| Formula | Space group | Case | Theory | Remark | Result | measured |
|---|---|---|---|---|---|---|
| Mo2SSe2Te | - | phosphorus replacing selenium (P_{Se}) (site 2 of 2) in a sheet, 1 in 12 | HISS | doubtful | theoretical largest eigenvalue gap in the neighborhood of the Fermi level 0.911 eV | - |
| SrGeF6 | R-3 | neutral Cu interstitial, 32-atom cell | DD-r2SCANH | doubtful | theoretical largest eigenvalue gap in the neighborhood of the Fermi level 7.651 eV | - |
| WMoS2Se2 | P3m1 | - | OFR2 | - | theoretical largest eigenvalue gap in the neighborhood of the Fermi level 0.898 eV; theoretical occupied-unoccupied gap 0.898 eV | WMoS2Se2 (alloy, P63/mmc): optical gap 1.74 eV (nanostructure, UV-Vis absorbance) |
| In5AlAs4Sb2 | No. 1 | - | HSE06 hybrid DFT | - | theoretical largest eigenvalue gap in the neighborhood of the Fermi level 0.382 eV; theoretical occupied-unoccupied gap 0.382 eV | - |
| Ga3P2As | No. 31 | neutral gallium vacancy (V_{Ga}) (next to 3 As and 1 P), 24-atom cell | HSE06 hybrid DFT | - | theoretical largest eigenvalue gap in the neighborhood of the Fermi level 1.128 eV; theoretical occupied-unoccupied gap 0.000 eV | - |
| Mg3Cd3Zn2O8 | No. 12 | neutral oxygen vacancy (V_{O}) (site 3 of 4), 32-atom cell | r2SCAN+D3(BJ) | - | theoretical largest eigenvalue gap in the neighborhood of the Fermi level 1.137 eV; theoretical occupied-unoccupied gap 1.137 eV | - |
| ZrSnSe4 | No. 11 | - | HSE06+D3(BJ) | - | theoretical largest eigenvalue gap in the neighborhood of the Fermi level 0.824 eV; theoretical occupied-unoccupied gap 0.824 eV | - |
| Sr4PbO5 | No. 79 | neutral oxygen vacancy (V_{O}) (5-fold site), 40-atom cell | HSE12 | - | theoretical largest eigenvalue gap in the neighborhood of the Fermi level 2.350 eV; theoretical occupied-unoccupied gap 2.350 eV | - |
| chalcopyrite magnesium silicon arsenide | - | gallium replacing magnesium (Ga_{Mg}), 1 in 16 | HSE06 hybrid DFT | - | theoretical largest eigenvalue gap in the neighborhood of the Fermi level 1.694 eV; theoretical occupied-unoccupied gap 0.000 eV | undoped MgSiAs2 (I-42d): band gap 1.83 eV |
| Tl2HgSiSe4 | No. 121 | neutral antisite silicon on the mercury sublattice (Si_{Hg}), 32-atom cell | DD-RSH-CAM | - | theoretical largest eigenvalue gap in the neighborhood of the Fermi level 0.947 eV; theoretical occupied-unoccupied gap 0.947 eV | - |
| MgCdZn4S6 | No. 160 | neutral antisite zinc on the cadmium sublattice (Zn_{Cd}), 48-atom cell | r2SCAN+D3(BJ) | - | theoretical largest eigenvalue gap in the neighborhood of the Fermi level 2.397 eV; theoretical occupied-unoccupied gap 2.397 eV | - |
| In3GaAs4 | No. 25 | - | HSE06 hybrid DFT | - | theoretical largest eigenvalue gap in the neighborhood of the Fermi level 0.480 eV; theoretical occupied-unoccupied gap 0.480 eV | In0.75Ga0.25As (alloy, F-43m): band gap 0.57 eV (12 K, band-to-band photoluminescence peak) |
| WMoS2Te2 | - | neutral antisite sulfur on the tellurium sublattice (S_{Te}) (next to 2 Mo and 1 W) in a sheet, 36-atom cell | DFT (PBEsol) | - | theoretical largest eigenvalue gap in the neighborhood of the Fermi level 1.164 eV; theoretical occupied-unoccupied gap 1.164 eV | - |
| Zn5In2S8 | I-4m2 | - | DD-r2SCANH | - | theoretical largest eigenvalue gap in the neighborhood of the Fermi level 3.136 eV; theoretical occupied-unoccupied gap 3.136 eV | Zn5In2S8 (hexagonal): band gap 2.84 eV |
| MgPbSSe | No. 187 | neutral antisite selenium on the lead sublattice (Se_{Pb}), 32-atom cell | GW (G0W0@PBE) | - | theoretical largest eigenvalue gap in the neighborhood of the Fermi level 1.151 eV; theoretical occupied-unoccupied gap 1.151 eV | - |
| AgHgPS4 | No. 7 | neutral antisite phosphorus on the mercury sublattice (P_{Hg}), 28-atom cell | PBE0 | doubtful | theoretical largest eigenvalue gap in the neighborhood of the Fermi level 1.783 eV | undoped AgHgPS4 (Pc): band gap 2.63 eV (optical band gap) |
| InNbO4 | P2/c | Zn substituting for In, 1 in 4 | MS0 | - | theoretical largest eigenvalue gap in the neighborhood of the Fermi level 3.579 eV; theoretical occupied-unoccupied gap 0.000 eV | - |
| CaMoSiO5 | C2/c | - | HSE06 hybrid DFT | - | theoretical largest eigenvalue gap in the neighborhood of the Fermi level 1.958 eV; theoretical occupied-unoccupied gap 1.174 eV; maximum site-projected spin moment 1.216 μ_B | - |
| Cs3PtH5 | P4/mbm | - | DFT (PBEsol) | - | theoretical largest eigenvalue gap in the neighborhood of the Fermi level 1.808 eV; theoretical occupied-unoccupied gap 1.808 eV | - |
| Ga4PAs3 | No. 8 | - | HSE06 hybrid DFT | - | theoretical largest eigenvalue gap in the neighborhood of the Fermi level 1.613 eV; theoretical occupied-unoccupied gap 1.613 eV | Ga4PAs3 (alloy, F-43m): band gap 1.72 eV (film, photoluminescence) |
| Pb2SeTe | P2/m | S substituting for Se (site 2 of 2), 1 in 6 | r2SCAN meta-GGA | doubtful: the cells may differ in a second way, such as a distortion that only some of them made, so their differences needn't come from the stated change | theoretical largest eigenvalue gap in the neighborhood of the Fermi level 0.866 eV | undoped PbSe0.5Te0.5 (alloy, Fm-3m): band gap 0.3 eV (300 K, optical gap) |
| 15R-silicon carbide | No. 160 | lead replacing silicon (Pb_{Si}) (site 5 of 5), 1 in 35 | HSE06 hybrid DFT | - | theoretical largest eigenvalue gap in the neighborhood of the Fermi level 2.938 eV; theoretical occupied-unoccupied gap 2.938 eV | undoped SiC (15R, R3m): band gap 3.0 eV (indirect) |
| In3GaP3As | No. 38 | titanium replacing gallium (Ti_{Ga}), 1 in 4 | HSE06 hybrid DFT | doubtful | theoretical largest eigenvalue gap in the neighborhood of the Fermi level 1.490 eV | - |
| VCoGe | F-43m | neutral V-on-Co antisite, 24-atom cell | HSE06 hybrid DFT | - | theoretical largest eigenvalue gap in the neighborhood of the Fermi level 0.787 eV; theoretical occupied-unoccupied gap 0.787 eV | - |